Calculated properties

SevenNet-0 (machine-learned potential) gives KLaZr2O6 (potassium lanthanum zirconium oxide) (P4/mmm) a B0 of 159 GPa.

In the lab, PtS (P42/mmc) shows a band gap of 0.64 eV (tetragonal, B17, polycrystal, thermal gap, p-type). M11 predicts that PtS (platinum sulfide) (P42/mmc) has a calculated direct band gap of 6.724 eV.

hybrid DFT (HSE06) predicts that MgCeSn intermetallic (I4/mmm) has a calculated bandgap energy of 0.00 eV.

DFT (r2SCAN) predicts that pyrite-type GeN2 (Pa-3) (under 20 GPa) (remark: without LO-TO splitting) has a highest phonon wavenumber at q = 0 (without LO–TO splitting) of 1052 1/cm.

In experiments on BaTiO3 (R3m) at ambient pressure, the volume is 12.83 Å³/atom (diffraction). DFT (r2SCAN) gives rhombohedral BaTiO3 (R3m) (at 5 GPa) a volume per atom of 12.5 Å^3/atom.

WC predicts that zincblende AlP ((110) biaxial strain, ε = -1%) has an energy difference ΔE with respect to the unstrained lattice of 2.252 meV atom⁻¹ and an average in-plane stress (σxx + σyy)/2 (tensile > 0) of -1.767 GPa.

DFT (r2SCAN) predicts that ordered Ga0.5Al0.5P0.25Sb0.75 (P3m1) has a volume per atom of 26.7 Å^3/atom.

DFT (PBEsol) gives LaMn2AlGaGe (P4mm) a net magnetic moment μ of 0.24 μ_B/atom.

When AlN (P63mc) is measured, the formation enthalpy is -76.5 kcal/mol (298 K). PBEsol+D3(BJ) predicts that AlN (aluminum nitride) (remark: doubtful: it includes the strain energy of another functional's geometry) has a ΔHf of -1.56 eV per atom.

hybrid DFT (HSE06) gives InB3P2Sb2 (C2) a CBM effective mass of 0.25 m_0.

DFT (PBEsol) gives WSe3 (tungsten selenide) (Pm-3m) ((001) biaxial strain, ε = +1.6%) an average in-plane stress (σxx + σyy)/2 (tensile > 0) of 2.591 GPa.

Measurements on Ge (Fd-3m) at ambient pressure find a volume of 22.64 Å³/atom (298 K, diffraction). vdW-DF-cx gives diamond-cubic Ge (Fd-3m) (at 2 GPa) a volume per atom of 22.3 Å^3/atom.

DFT (r2SCAN) gives Ta2NiAl3 intermetallic (P63/mmc) (under 20 GPa) a change in cell volume of -8.707 %.

BEEF-vdW gives In2S2Se (Imm2) (remark: doubtful: the gap is so narrow that the bands may be inverted) a hole conductivity effective mass (directional harmonic mean) of 1.110 m_0.

DFT (LDA) predicts that K2Li2TiTe4 (potassium lithium titanium telluride) (C222) has a calculated bandgap energy of 0.76 eV.

DFT (PBEsol) predicts that TiW2Nb3C3 (titanium tungsten niobium carbide) (R3) has a B0 of 256 GPa.

hybrid DFT (HSE06) gives YScCO (P63mc) a ΔHf of -1.96 eV per atom.

r²SCAN+rVV10 predicts that Au2RuBr6 (gold ruthenium bromide) (R-3) has a lowest zone-center optical phonon frequency (negative if imaginary) of -43.80 1/cm.

DFT (LDA) predicts that Sn2Ge5C (Cmm2) (+1.6% biaxial strain in the (100) plane) has a volume per atom of 21.7 Å^3/atom.

hybrid DFT (HSE06) predicts that ordered Ga0.5Al0.5P0.25As0.75 (Fmm2) ((001) biaxial strain, ε = +0.75%) has a calculated direct band gap of 2.034 eV.

hybrid DFT (HSE06) gives ordered Mg0.5Zn0.5Rh (Fm-3m) a mean density of states in a window of roughly ±0.2 eV centred on EF of 0.399 states/eV per atom and a Fermi-surface average of vF of 8.846 10⁵ m/s.

hybrid DFT (HSE06) gives ordered Ba0.5Sr0.5Cu2 (Immm) a ΔHf of -0.04 eV per atom.

GAM gives Si3C (P3m1) an in-plane ρλ product of 34.09 10⁻¹⁶ Ω m² and a (ρλ)_c of 61.77 10⁻¹⁶ Ω m².

MACE-MPA-0+D3(BJ) (machine-learned potential) predicts that ordered VI0.75Br1.25 (Cm) (remark: not the ground state) has a volume per atom of 28.7 Å^3/atom.

DFT (LDA) gives Cd2Al2Se5 (cadmium aluminum selenide) (P-3m1) (remark: doubtful) a hole conductivity effective mass (directional harmonic mean) of 0.608 m_0.

optB88-vdW predicts that ordered Sn0.375Si0.125Ge0.5 (Amm2) (+1% biaxial (100) strain at constant perpendicular cell length) has a mean density of states in a window of roughly ±0.2 eV centred on EF of 0.091 states/eV per atom.

HSE06@PBE predicts that ordered CdTe0.25Se0.75 (P-43m) has a calculated bandgap energy of 1.27 eV.

DFT (PBEsol) predicts that Zr4B2SnGe (P-6m2) has a mean density of states in a window of roughly ±0.2 eV centred on EF of 0.332 states/eV per atom, a Hill shear modulus of 82.23 GPa, a Young's modulus E in the Hill approximation of 202.0 GPa, a C11 of 228.2 GPa, a C12 of 68.47 GPa and a C13 of 74.02 GPa.

DFT (r2SCAN) gives YHfAl6 intermetallic (P-6m2) a volume per atom of 18.0 Å^3/atom.

optB86b-vdW gives Ba2NbO4 (barium niobium oxide) (I4/mmm) a ΔHf of -2.99 eV per atom.

hybrid DFT (HSE06) gives ordered Cs0.5K0.5LiO (Cm) (in the CsKIn2O2 lattice) a lowest zone-center optical phonon frequency (negative if imaginary) of 52.65 1/cm.

DFT (r2SCAN) gives Sc2PdAu3 intermetallic (P4mm) a lowest zone-center optical phonon frequency (negative if imaginary) of 66.02 1/cm.